According to r²SCAN+rVV10, the Co3Si2 (11-20) surface in P-6m2 (film thickness 3.8 Å) has a magnetic moment of 0.80 μ_B/atom.
According to DFT (LDA), CoCrS2Br2 in Pmm2 has a magnetic moment of 0.49 μ_B/atom.
According to DFT (PBE), the RuAg2 (1 1 1) surface in Fm-3m (film thickness 14.4 Å) has a magnetic moment of 0.67 μ_B/atom.
At the DFT (LDA) level, the VCoCu (1 0 0) surface in I4mm (film thickness 7.5 Å) shows a magnetic moment of 0.21 μ_B/atom.
At the DFT (LDA) level, the (100) surface of MnP in Pnma (5.1 Å film) shows a magnetic moment of 1.14 μ_B/atom.
According to DFT (PBE), the (10-10) surface of Mn3Ni6InGa2 in P-3m1 (7.2 Å film) has a magnetic moment of 1.09 μ_B/atom.
At the PBE+U level, the (100) surface of MgCoO2 in Pmn21 (9.8 Å film) (remark: not the ground state) shows a magnetic moment of 0.75 μ_B/atom.
According to DFT (PBEsol), the CdMnTe2 (10-10) surface in P-3m1 (film thickness 3.7 Å) (remark: not the ground state) has a magnetic moment of 1.16 μ_B/atom.
According to DFT (LDA), the Fe3NiB2 (1 1 0) surface in Fmm2 (film thickness 7.2 Å) has a magnetic moment of 1.03 μ_B/atom.
According to DFT (PBE), the AgCrS2 (11-20) surface in R3m (film thickness 3.5 Å) has a magnetic moment of 0.75 μ_B/atom.
According to vdW-DF-cx, the Co (0 0 1) surface in Fm-3m (film thickness 8.8 Å) has a magnetic moment of 1.66 μ_B/atom.
At the DFT (PBEsol) level, V2Te3 in R-3 shows a magnetic moment of 0.80 μ_B/atom.
At the DFT (r2SCAN) level, the (0 0 1) surface of ferrite (Fe) (film thickness 5.7 Å) shows a magnetic moment of 2.95 μ_B/atom.
According to PBE+U, CdCuAl4O8 in F-43m has a magnetic moment of 0.07 μ_B/atom.
At the DFT (PBE) level, Co2Ni3Cu in Cm shows a magnetic moment of 0.87 μ_B/atom.
At the revPBE level, the NiO (0 0 1) surface in Fm-3m (film thickness 6.3 Å) (remark: not the ground state; doubtful) shows a magnetic moment of 0.82 μ_B/atom.
At the LAK level, MgMn6Al3As3 in P-6m2 shows a magnetic moment of 1.14 μ_B/atom.
According to PW91, the (110) surface of MnFePdNi in P4mm (7.6 Å film) has a magnetic moment of 1.96 μ_B/atom.
According to DFT (PBEsol), V4GaS8 in F-43m has a magnetic moment of 0.33 μ_B/atom. Measurements on V4GaS8 (F-43m) find a saturation moment per atom of 0.062 μB.
According to DFT (PBE), FeCoNi in P3m1 has a magnetic moment of 1.64 μ_B/atom. Experimentally, Fe0.3333Co0.3333Ni0.3333 (alloy, Fm-3m) has a saturation moment per atom of 1.7 μB (5 K, SQUID magnetometry).
At the PW91 level, a nanosheet of Ta3CrTe8 (remark: not the ground state) shows a magnetic moment of 0.20 μ_B/atom.
According to DFT (LDA), the (110) surface of TiVN2 in P4/mmm (6.2 Å film) has a magnetic moment of 0.12 μ_B/atom.
According to DFT (r2SCAN), the (001) surface of NiWO4 in P2/c (9.8 Å film) has a magnetic moment of 0.33 μ_B/atom.
At the DFT (PBEsol) level, Ce2BiO2 in I4/mmm shows a magnetic moment of 0.21 μ_B/atom.
According to DFT (PBE), Fe3Ni2 in C2/m has a magnetic moment of 1.78 μ_B/atom. In experiments on Fe0.6Ni0.4 (alloy, Fm-3m), the saturation moment per atom is 1.78 μB (magnetisation).
At the DFT (PBE) level, KMnFeAs2 in Cmme shows a magnetic moment of 0.58 μ_B/atom.
According to DFT (LDA), Heusler Co2FeGe in Fm-3m has a magnetic moment of 1.24 μ_B/atom. Measurements on Co2FeGe (Fm-3m) find a saturation moment per atom of 1.435 μB (full-Heusler).
According to DFT (LDA), the orthorhombic FeB4 (0 1 0) surface (film thickness 5.3 Å) has a magnetic moment of 0.03 μ_B/atom.
According to DFT (r2SCAN), CoNiAl2 in P4/mmm has a magnetic moment of 0.26 μ_B/atom.
At the LDA+U level, a nanosheet of VCrO2Cl2 in Pmm2 (2-layer) shows a magnetic moment of 0.83 μ_B/atom.
At the r²SCAN+rVV10 level, spinel ZnCr2S4 shows a magnetic moment of 0.86 μ_B/atom. As measured, it has a saturation moment per atom of 0.8571 μB (single crystal, in a saturating field, 1.5 K, pulsed-field magnetisation).
According to optB86b-vdW, Ti3ZrCrN5 in Cm has a magnetic moment of 0.15 μ_B/atom.